Calculated properties

Compound; Space group; System; expt.; Functional; Remark; Result
L12 Cu3Pt; -; +2.4% biaxial strain in the (001) plane, other dimensions held; -; SevenNet-0 (machine-learned potential); -; "energy relative to the unstrained cell 14.09 meV/atom; mean in-plane stress, positive in tension 6.806 GPa"
TaNbCuAl3; R3m; +2% uniaxial strain along [1-100]; -; PET-MAD-S 1.6 (machine-learned potential); without LO-TO splitting; highest zone-center phonon 528 cm-1
monoclinic MoW2S6; Cm; -; -; GFN1-xTB (tight binding); doubtful: it relaxed to a cell whose proportions differ from the given one's by over 8%; volume 17 Å³/atom
rock-salt GaTe; -; -; GaTe (C2/m): volume = 29.94 Å³/atom (diffraction); MS2; -; volume 24 Å³/atom
trigonal PtNaRbF6; P312; -; -; r2SCAN; doubtful; hole mass (harmonic mean over directions) 8.916 m_e
orthorhombic CuWNbTi; Pmmm; -; -; PBEsol; -; volume 15 Å³/atom
monoclinic Sn4Cs4Br5Cl7; Pm; -; -; PBEsol; -; "mean electronic relative permittivity 3.993; long-wavelength refractive index (mean over directions) 1.998"
monoclinic Ti2ZrO6; Cm; at 7.5 GPa; -; PBEsol; -; computed smallest direct gap 3.005 eV
monoclinic Cd3MgSeTe3; Pm; on the lattice of MgCd3STe3; -; HSE06; -; computed smallest direct gap 1.573 eV
tetragonal AuScBa2O4; P4/mmm; on the lattice of Ba2ScAgO4; -; LDA; -; static dielectric constant 20
orthorhombic AlKH2; Cmcm; -; -; r2SCAN; -; electron effective mass 0.28 m_e
monoclinic YLaK2Te4; P2/m; -; -; r2SCAN; -; mean distance from K to its 6 nearest neighbours 3.542 Å